## tetragonal Cd$_{2}$SbI [P4/mmm]
PET-MAD-S 1.6 (machine-learned potential) results
volume: 29.1 Å³ per atom

## orthorhombic GeSi$_{2}$O$_{6}$ [C222]
DFT-PBEsol results
remark: doubtful
hole mass (harmonic mean over directions): 3.037 m_e

## tetragonal RuNiAl$_{3}$ [I4mm], under 5 GPa pressure
rSCAN results
density of states within about 0.2 eV of the Fermi level: 0.298 states/eV per atom

## trigonal ordered Sc$_{0.5}$In$_{0.5}$N [P3m1]
DFT (LDA) results
bulk modulus: 148 GPa

## Au3Ag3Sn2 [Amm2]
DFT-PBE results
calculated band gap: 0.00 eV

## Mg3S2Se [P3m1]
DFT-PBE results
lattice constant a: 4.102 Å
lattice constant c: 20.04 Å
density: 2.456 g/cm³
mean distance to the nearest neighbour: 2.491 Å

## cubic SrHfO3 [Pm-3m]
MACE-MPA-0 (machine-learned potential) results
shear modulus (Hill average): 98.94 GPa
Young's modulus (Hill average): 247.1 GPa
elastic constant C11: 333.0 GPa
elastic constant C12: 79.19 GPa
elastic constant C44: 83.69 GPa
Poisson's ratio (Hill average): 0.249
measured: SrHfO3 (orthorhombic perovskite, Pnma): shear modulus 87.9 GPa (ceramic, 298 K, 91% dense, ultrasonic pulse-echo), Young's modulus 220 GPa (ceramic, 298 K, 91% dense, ultrasonic pulse-echo)

## PbHfO3 [Pm-3m], on the lattice of PbTiO3
SevenNet-0 (machine-learned potential) results
lowest optical phonon at the zone centre (negative if imaginary): -132.9 cm⁻¹

## rhombohedral octalithium stannate [R$\bar{3}$]
revPBE results
calculated smallest direct gap: 4.253 eV

## orthorhombic FePdNi [Imm2]
DFT-PBEsol results
volume: 12.2 Å³ per atom

## Ba4Nb2O9 [P63/m], +2.4% biaxial strain in the (0001) plane, other dimensions held
DFT-PBEsol results
remark: doubtful
energy relative to the unstrained cell: 11.88 meV/atom

## monoclinic Si$_{6}$Ge$_{3}$CSn$_{2}$ [Cm], biaxial ε$_{∥}$ = -2.25%, (001) plane
DFT-r2SCAN results
density of states within about 0.4 eV of the Fermi level: 0.109 states/eV per atom
energy relative to the unstrained cell: 11.63 meV/atom
mean in-plane stress, positive in tension: -3.652 GPa

## orthorhombic Sn$_{2}$MgO$_{3}$ [Cmm2]
PBE+D3(BJ) results
volume: 17.1 Å³ per atom

## trigonal ordered CdS$_{0.5}$Se$_{0.5}$ [P3m1]
DFT-PBEsol results
remark: doubtful
volume: 26.5 Å³ per atom

## rhombohedral ordered Hg$_{0.6}$Zn$_{0.4}$Se$_{0.4}$Te$_{0.6}$ [R3m]
PET-OMAD-S (machine-learned potential) results
shear modulus (Hill average): 15.31 GPa
Young's modulus (Hill average): 41.36 GPa
elastic constant C11: 67.51 GPa
elastic constant C12: 32.80 GPa
elastic constant C13: 33.40 GPa
elastic constant C33: 84.32 GPa

## rhombohedral Cu$_{2}$Cd$_{3}$P$_{10}$ [R3m], +1% [1$\bar{1}$00] uniaxial strain
rSCAN results
remark: doubtful
mean electron effective mass: 0.24 electron masses

## HfNbSeSTe$_{2}$, freestanding sheet, in-plane uniaxial ε = +1.2%, ⊥ shortest lattice translation
DFT-PBEsol results
transverse strain in the plane: -0.371 %

## tetragonal PbSnSeTe [P4/mmm]
DFT (LDA) results
volume: 29.0 Å³ per atom

## trigonal HgCd$_{2}$STe$_{2}$ [P3m1]
Stillinger-Weber (force field) results
volume: 30.6 Å³ per atom

## orthorhombic MgCdH$_{3}$F [Amm2]
PET-MAD-S 1.6 (machine-learned potential) results
remark: doubtful: the cell is unstable against strain in DFT
shear modulus (Hill average): 18.12 GPa
Young's modulus (Hill average): 48.97 GPa

## hexagonal GaSiN$_{2}$ [P6$_{3}$/mmc]
PET-OMat-S (machine-learned potential) results
lowest optical phonon at the zone centre (negative if imaginary): -122.4 cm⁻¹

## trigonal Cd$_{2}$ZnTe$_{3}$ [P3m1]
DFT (LDA) results
shear modulus (Hill average): 17.64 GPa
Young's modulus (Hill average): 47.09 GPa
elastic constant C11: 73.79 GPa
elastic constant C12: 34.64 GPa
elastic constant C13: 32.15 GPa

## protoenstatite (magnesium metasilicate), biaxial ε$_{∥}$ = +1.2%, (001) plane
PET-OMAD-S+D3(BJ) (machine-learned potential) results
volume: 10.8 Å³ per atom
measured: unstrained MgSiO3 (Pbcn): volume 10.75 Å³/atom (diffraction)

## rock-salt InN [Fm-3m]
DFT (LDA) results
energy relative to the wurtzite structure: 171.0 meV/atom